Calculated properties

Rb₂SbSeCl₅ in I4mm was studied in TPSSh, where its mean atomic volume equals 33 Å³/atom. Within HSE06, Ba2Al2O5 in P4/mmm is found to have a mean atomic volume of 13 Å³/atom. Li₂CsAsI₆ in R3̄ was studied in HSE06, where its mean atomic volume equals 43 Å³/atom. Within r2SCAN, RuCu₃Al₈ intermetallic in C222 is found to have a mean atomic volume of 15 Å³/atom. SbOCl in P4/nmm was studied in PET-OMat-S+D3(BJ) (machine-learned potential), where its mean atomic volume equals 18 Å³/atom. In the lab, SbOCl (P21/c) shows a volume of 22.66 Å³/atom (diffraction). RuCu₂ intermetallic in Cmcm was studied in r²SCAN-L, where its mean atomic volume equals 13 Å³/atom. Within PET-OMat-S (machine-learned potential), MoRuCoAl₉ intermetallic in R3 is found to have a mean atomic volume of 15 Å³/atom. Within SevenNet-l3i5 (machine-learned potential), KRbNaHoF₆ in P4₂/mmc is found to have a mean atomic volume of 18 Å³/atom. Ca₂FeO₃Cl in P4/nmm was studied in SevenNet-l3i5 (machine-learned potential), where its mean atomic volume equals 15 Å³/atom. Measurements on it find a volume of 14.44 Å³/atom (diffraction). Ba₄YSbO₈ in Cmmm was studied in HSE06, where its mean atomic volume equals 17 Å³/atom. MoCo₂Al intermetallic in Fm3̄m was studied in LDA (remark: doubtful), where its mean atomic volume equals 12 Å³/atom. HfTi2Cr2N5 in R3m (R3m order with 30% unlike pairs) was studied in r2SCAN (remark: not the ground state; doubtful), where its mean atomic volume equals 10 Å³/atom. Ge3Sn2SeTe4 in Imm2 (+2% biaxial strain in the (001) plane) was studied in SOGGA, where its mean atomic volume equals 27 Å³/atom. Within CHGNet 0.3.0 (machine-learned potential), Nb2TiMo in P4/mmm (+0.5% uniaxial strain along [001]) is found to have a mean atomic volume of 17 Å³/atom. VMo₂ intermetallic in P2₁/m was studied in r2SCAN, where its mean atomic volume equals 15 Å³/atom. Within PBEsol, chalcopyrite CdGeP2 in I-42d (+0.8% biaxial strain in the (110) plane) is found to have a mean atomic volume of 22 Å³/atom. As measured, unstrained CdGeP2 (I-42d) has a volume of 22.15 Å³/atom (diffraction).